Hf₂SnS₆ (space group P-3m1, no. 164)
functional: M08-HX
calculated band gap E_g: 4.31 eV

In₂AlP₂As (space group I-4m2, no. 119), under biaxial strain of +0.8% in the (001) plane
functional: r2SCAN meta-GGA
lattice parameter a: 4.146 Å
lattice constant c: 17.33 Å
density: 4.388 g/cc
avg. NN distance r_NN: 2.497 Å
shortest In–X distance (X in the first shell): 2.561 Å
maximum distance from In to its first-shell neighbors: 2.610 Å

SrMgZnSi₂ (space group I-4m2, no. 119)
functional: SevenNet-l3i5 (machine-learned potential)
mean atomic volume: 20.7 Å³ per atom

BaY₂Ag₃ (space group P4/mmm, no. 123)
functional: HSE06 hybrid DFT
bulk modulus: 47 GPa

tetragonal HfO₂, under biaxial strain of +2.4% in the (100) plane
functional: r2SCAN meta-GGA
mean atomic volume: 11.4 Å³ per atom
experiment: unstrained HfO2 (P21/c): volume = 11.53 Å³/atom (diffraction)

Sr₂RuAlO₆ (space group Fm-3m, no. 225), +1.5% biaxial strain in (001), no Poisson relaxation
functional: HSE12s
remark: not the ground state
calculated band gap E_g: 2.32 eV

YGaN₂ (space group P-4m2, no. 115), +1% uniaxial deformation along [100]
functional: r2SCAN meta-GGA
calculated band gap E_g: 0.76 eV

TaV₃N₄ (space group Cmm2, no. 35)
functional: optPBE-vdW
density of states within about 0.2 eV of the Fermi energy: 0.128 states/eV per atom

hcp Sn (space group P6₃/mmc, no. 194)
functional: HISS
calculated band gap E_g: 0.00 eV
experiment: Sn (α, Fd-3m): band gap = 0.0 eV (300 K)

Ti₃Cu (space group Pm-3n, no. 223)
functional: DFT-LDA
mean atomic volume: 14.4 Å³ per atom
experiment: Ti3Cu (P4/mmm): volume = 15.53 Å³/atom (diffraction)

FrK₃Br₄ (space group Cmmm, no. 65), lattice fixed to that of FrRb₃Br₄
functional: HSE06 hybrid DFT
frequency of the lowest Γ-point optical mode (negative values denote imaginary frequencies): 30.30 1/cm

K₂NaLiZn₂Te₄ (space group C222, no. 21)
functional: PET-OMat-S (machine-learned potential)
formation energy from the elements: -0.80 eV/atom

PtRh (space group R-3m, no. 166)
functional: N12
calculated band gap E_g: 0.00 eV

Mg₁₀GdY (space group C2/m, no. 12)
functional: HSE06 hybrid DFT
mean atomic volume: 24.8 Å³ per atom

MgZnCdHgSe₄ (space group I-4, no. 82)
functional: GGA-PBEsol
average electron effective mass: 0.07 m_e

CsRb₃Sr₂Ca₂As₄ (space group Fmm2, no. 42), under 0.5 GPa
functional: HSE06 hybrid DFT
calculated minimum vertical band gap: 1.972 eV

KBrCl₂ (space group R-3m, no. 166), sheared by +3% between the [1-100] and [0001] axes
functional: DFT-LDA
energy relative to the unstrained structure: -0.026 meV atom⁻¹
τ: -0.015 GPa

SrMgMnPt₂ (space group I-4m2, no. 119)
functional: HSE06 hybrid DFT
remark: not the ground state
frequency of the lowest Γ-point optical mode (negative values denote imaginary frequencies): 86.45 1/cm

Sr₂Ca₂SbBiO (space group I4mm, no. 107), -1% uniaxial deformation along [001]
functional: MS-PBEl
mean atomic volume: 29.1 Å³ per atom

Sr2AgAl (space group P4/mmm)
functional: MACE-MPA-0 (machine-learned potential)
mean atomic volume: 30.8 Å³ per atom

RhAsSe (space group P213)
functional: rev-vdW-DF2
calculated minimum vertical band gap: 1.301 eV

NaB₂NbO₆ (space group R-3, no. 148)
functional: N12
bulk modulus: 58 GPa

ordered GaP₀.₇₅Sb₀.₂₅ (space group I-42m, no. 121)
functional: DFT-LDA
mean atomic volume: 21.4 Å³ per atom

hcp Co (space group P6₃/mmc, no. 194), sheared by +1.5% between the [1-100] and [0001] axes
functional: LDA (VWN)
net magnetization: 1.54 μB per atom
experiment: unstrained Co (P63/mmc): saturation moment per atom = 1.7 μB (bulk)

PbCdSn₂Sb₄ (space group I-4, no. 82), under biaxial strain of +1.6% in the (001) plane
functional: HSE06 hybrid DFT
calculated band gap E_g: 0.00 eV

Ag₅AuZn₄ (space group C2, no. 5)
functional: GGA-PBEsol
mean nearest-neighbour (NN) distance of gold for a coordination number of 12: 2.833 Å
mean nearest-neighbour (NN) distance of silver for a coordination number of 12: 2.820 Å

LaZnSi (space group P-6m2), +2% biaxial strain in the (0001) plane
functional: PET-OMAD-S (machine-learned potential)
remark: without LO-TO splitting
ω_max(Γ): 292 1/cm

Be₃ZnS₂Se₂ (space group R3m, no. 160), under biaxial strain of -4.5% in the (0001) plane
functional: r2SCAN meta-GGA
frequency of the lowest Γ-point optical mode (negative values denote imaginary frequencies): 60.11 1/cm
average ε_∞: 5.616
directionally averaged long-wavelength refractive index: 2.370
birefringence (n_e − n_o): 0.069

Cd₂Zn₄SeS₅ (space group P1, no. 1)
functional: DD-RSH-CAM
calculated minimum vertical band gap: 3.247 eV

RbK₂CuSe₂ (space group I4/mmm, no. 139)
functional: r2SCAN meta-GGA
remark: doubtful
hole effective mass m_h* harmonically averaged over directions: 6.371 m_e

W₃MoS₃Se₅ (space group P3m1, no. 156), under biaxial strain of -1% in the (0001) plane
functional: r²SCAN+D3(BJ)
remark: without LO-TO splitting
ω_max(Γ): 426 1/cm

CsCaLaBr₆ (space group P312, no. 149)
functional: vdW-DF3-opt1
remark: doubtful: it relaxed to a cell whose proportions differ from the given one's by over 8%
formation energy from the elements: -2.27 eV/atom